Simulation summary

Q: What does r²SCAN give for La2PbBi (Cmcm)?
A: The volume per atom is 35.5 A^3/atom.

Q: What does r²SCAN give for Y12ScMg45 (R3m, #160)?
A: The volume per atom is 24.9 A^3/atom.

Task: estimate the r²SCAN result for KSiAsTe (Pca21).
Answer: volume per atom 31.4 A^3/atom

Q: What does r2SCAN+rVV10 give for Sr3Bi3Ge3(OH)2Se9F (C2/m)?
A: The volume per atom is 23.8 A^3/atom.

Task: estimate the r2SCAN+U result for NiMnF4 (P2_1/c, #14).
Answer: volume per atom 11.0 A^3/atom

Task: estimate the r2SCAN+rVV10 result for Sr2PtBON (P4/nmm).
Answer: volume per atom 15.6 A^3/atom

Q: What does r²SCAN give for Mn5OsN2 (Cmmm, #65)?
A: The volume per atom is 11.8 A^3/atom.

Q: What does r2SCAN+D4 give for Mg2FeRu(P2O7)2 (P-1, #2)?
A: The volume per atom is 11.1 A^3/atom.

Task: estimate the r²SCAN result for C1b MnCoSb.
Answer: volume per atom 16.6 A^3/atom

Task: estimate the r²SCAN result for Ta4PtZn2 (I4/mmm, #139).
Answer: volume per atom 16.5 A^3/atom

Q: What does r²SCAN give for CdIn15O24 (P2/c, #13)?
A: The volume per atom is 13.2 A^3/atom.

Experiment gives Si2ON2 (Cmc21) a volume of 11.76 Å³/atom (diffraction).
Q: What does r²SCAN give for Si2ON2 (Aea2, #41)?
A: The volume per atom is 11.4 A^3/atom.

Q: What does r²SCAN give for Mg5Ta4O15 (P3, #143)?
A: The volume per atom is 10.9 A^3/atom.

Q: What does r²SCAN give for TaPtAl (Cmcm, #63)?
A: The volume per atom is 15.5 A^3/atom.

Task: estimate the rev-vdW-DF2 result for FrRbS (P63/mmc).
Answer: volume per atom 36.0 A^3/atom

Q: What does HSE give for RbCuHfS3 (Cmcm, #63)?
A: The volume per atom is 22.7 A^3/atom.